* Ba2N (R-3m): r2SCAN+rVV10, from the Fermi surface mean intraband plasma frequency 2.16 eV
* thortveitite (scandium pyrosilicate) (C2/m, #12), temperature: 300: r²SCAN κ<sub>L</sub> along the highest-κ direction at 300 K (r2SCAN, BTE) 11.10 W/m-K, average LTC at 300 K excluding isotope scattering, from r2SCAN Boltzmann transport calculations 10.07 W/m-K, fractional four-phonon contribution to the inverse lifetime of heat-carrying phonons at 300 K from Boltzmann transport theory at the r2SCAN level 14.3 %, thermal-conductivity-weighted median phonon mean free path at 300 K from r2SCAN BTE calculations 40.9 nm, a-axis lattice thermal conductivity at 300 K (r2SCAN, phonon BTE) 10.02 W/m-K, lattice thermal conductivity along the b axis at 300 K (BTE, r2SCAN) 9.32 W/m-K [observed: thermal conductivity = 9.3 W/(m K) (polycrystal, 295 K, steady-state thermoreflectance)]
* LiGaO2 (Pna21): r²SCAN a-axis lattice thermal conductivity at 300 K (r2SCAN, phonon BTE) 21.91 W/m-K, lattice thermal conductivity along the b axis at 300 K (BTE, r2SCAN) 20.14 W/m-K, lattice contribution to the c-axis thermal conductivity at 300 K from Boltzmann transport theory at the r2SCAN level 23.31 W/m-K, thermal-conductivity-weighted median phonon mean free path at 300 K from r2SCAN BTE calculations 125.1 nm, average LTC at 300 K excluding isotope scattering, from r2SCAN Boltzmann transport calculations 22.23 W/m-K, fractional four-phonon contribution to the inverse lifetime of heat-carrying phonons at 300 K from Boltzmann transport theory at the r2SCAN level 3.7 % [observed: thermal conductivity = 17 W/(m K) (single crystal, 295 K, 3-omega)]
* orthorhombic Pr<sub>2</sub>Ga<sub>2</sub>Ge (Immm, #71): r²SCAN (remark: 4f levels left out) calculated energy band gap 0.00 eV